DFT results

| Compound | Symmetry | System | Functional | Remark | Result | measured |
|---|---|---|---|---|---|---|
| wolframite-type MgWO4 | - | - | an optimally tuned hybrid (PBE-based) | - | tuned fraction of short-range exact exchange 23.6 %; quadratic spread of the Wannier function used to tune the functional 1.08 Å² | - |
| orthorhombic YNiGe2 | No. 63 | - | r²SCAN+rVV10 | - | density 6.99 g/cm^3; decomposition energy (negative if stable) -17 meV atom⁻¹; atomisation energy per atom 5.11 eV atom⁻¹; density of states at the Fermi energy 0.39 per eV per atom | - |
| Sr2RuTaO6 | P4/mmm | (100) surface | r²SCAN | - | surface energy per unit area 1.22 J m⁻² | - |
| tetragonal Hf3Tc2In | No. 123 | - | r²SCAN | - | rigidity modulus 75 GPa; Young's modulus of elasticity 192 GPa | - |
| orthorhombic BiInTe | No. 55 | - | r²SCAN+rVV10 | - | net magnetic moment μ 0.00 Bohr magnetons per atom | - |
| In2AlAs3 | Imm2 | - | Meep, on r²SCAN+rVV10 with the gap of HSE06 | - | 193 nm extinction ratio as a wire-grid polarizer 19.8 dB; 193 nm transmittance as a wire-grid polarizer 35 % | - |
| orthorhombic Rb2MgTe2 | No. 72 | (0 1 0) face | r²SCAN+rVV10 | - | surface energy per unit area 0.21 J m⁻² | - |
| Ni3S2 | R32 | (10-11) surface, no spin | r²SCAN | - | surface energy per unit area 0.82 J m⁻² | - |
| monoclinic SnAsN3 | No. 4 | - | r²SCAN | - | bulk elastic modulus 66 GPa | - |
| monoclinic Cu2VO3(AsO4) | No. 9 | temperature: 300 | r²SCAN+U | without scattering by spins | lattice thermal conductivity along the most conductive direction at 300 K (BTE, r2SCAN+U) 1.47 W/(m·K); r2SCAN+U BTE mean phonon thermal conductivity at 300 K neglecting phonon-isotope scattering 1.20 W/(m·K); a-axis lattice thermal conductivity κ_lat at 300 K (r2SCAN+U, phonon BTE) 0.86 W/(m·K); lattice contribution to the thermal conductivity along b at 300 K (Peierls–Boltzmann equation, r2SCAN with a Hubbard U correction) 1.37 W/(m·K); phonon thermal conductivity in the c direction at 300 K from the BTE with r2SCAN+U force constants 1.47 W/(m·K) | - |
| wurtsalt ZnZrN2 | - | - | Boltzmann equation in r²SCAN | - | fraction of the phonon thermal conductivity carried by interband tunneling at 300 K (r2SCAN BTE) 3.02 %; ratio of κ_L in the most conductive direction to that in the least conductive at 300 K (Boltzmann transport, r²SCAN) 1.12; minimum principal component of κ_ph(300 K) from the BTE at the r²SCAN level 7.34 W/(m·K); mean ratio of phonon line width to phonon frequency at 300 K (DFT-BTE, r2SCAN) 3.41 %; r2SCAN direction-averaged lattice thermal conductivity κ_L at 300 K 7.9 W/(m·K) | - |
| rhombohedral ZnGe(SO4)3 | No. 161 | - | r²SCAN | - | bulk elastic modulus 74 GPa | - |
| MgP4 | P21/c | - | r²SCAN | - | net magnetic moment μ 0.00 Bohr magnetons per atom | - |
| 1T-RhTe2 | P-3m1 | - | r²SCAN+D4 | - | bulk elastic modulus 58 GPa | - |
| BaZn2O3 | Cmc21 | temperature: 300 | HSE06 | - | lattice thermal conductivity along the c axis at 300 K (BTE, HSE06) 3.87 W/(m·K) | - |
| rhombohedral La2InTe | No. 166 | - | first-order quasi-harmonic phonons in HSE06 (with r²SCAN's k-mesh correction) | - | quasi-harmonic atomic volume at 300 K (HSE06) 34.95 A^3/atom; fraction of the positive expansion contribution compensated by NTE modes (mode Grüneisen parameter γ_i < 0) at 300 K, calculated with HSE06 10 % | - |
| rhombohedral SrZrN2 | No. 166 | temperature: 300 | Boltzmann equation in PET-MAD, on a structure that the potential relaxed and DFT didn't | - | average κ_L at 300 K (MLIP, BTE) 6.56 W/(m·K); lattice thermal conductivity (LTC) along the highest-LTC direction, MLFF-based BTE, 300 K 6.81 W/(m·K); smallest principal value of the MLIP-based BTE lattice thermal conductivity tensor at 300 K 6.07 W/(m·K); κ_ph anisotropy ratio (max/min, 300 K, MLFF + BTE) 1.12; Tr(κ_L)/3 of the isotope-pure crystal at 300 K from the phonon Boltzmann equation with an ML interatomic potential 6.62 W/(m·K); avg. phonon linewidth/frequency (300 K, BTE, ML potential) 4.49 % | - |
| hexagonal GaTe | No. 194 | - | r²SCAN+rVV10 | - | BTE-calculated LTC along the a axis at 300 K using r2SCAN 17.96 W/(m·K); b-axis κ_l at T = 300 K obtained by solving the BTE with the r²SCAN functional 17.96 W/(m·K); κ_ph ∥ c (300 K, BTE, r2SCAN) 1.80 W/(m·K); phonon MFP at 50% of cumulative κ_L at 300 K from the Boltzmann transport equation with r2SCAN 128.2 nm; directionally averaged lattice thermal conductivity κ_l at 300 K for a monoisotopic composition (Peierls–Boltzmann equation, r2SCAN) 13.22 W/(m·K); fractional four-phonon contribution to the inverse lifetime of heat-carrying phonons at 300 K from Boltzmann transport theory at the r2SCAN level 13.0 % | GaTe (C2/m): thermal conductivity 8 W/(m K) (single crystal, 300 K, laser flash) |
| tetragonal Zn2SiTe4 | No. 121 | - | HSE06 | - | calculated lowest direct bandgap 2.36 eV | - |
| orthorhombic Mg3Ti2O7 | No. 36 | - | r²SCAN | - | rigidity modulus 89 GPa; Young's modulus of elasticity 228 GPa | - |
| Ni2V4O9 | Cc | - | r²SCAN | - | atomic volume 9.7 A^3/atom | - |
| YCCl | C2/m | - | r²SCAN | - | e-ph-limited resistivity at 300 K, minimised over current direction 28.64 μΩ·cm | - |
| cubic HfTi3N4 | No. 221 | - | G₀W₀@r²SCAN | - | hot-electron lifetime at 2 eV (G0W0) 2.4 fs; inelastic mean free path (IMFP) of 2 eV electrons from G₀W₀ 0.5 nm; inelastic mean free path (IMFP) of 5 eV electrons from G₀W₀ 0.272 nm; G0W0 hole lifetime at 2 eV 3.9 fs; inelastic scattering length of holes at 2 eV in the G0W0 approximation 3.0 nm | - |
| cubic Rb2LiAlF6 | No. 225 | - | r²SCAN | - | bulk elastic modulus 51 GPa | - |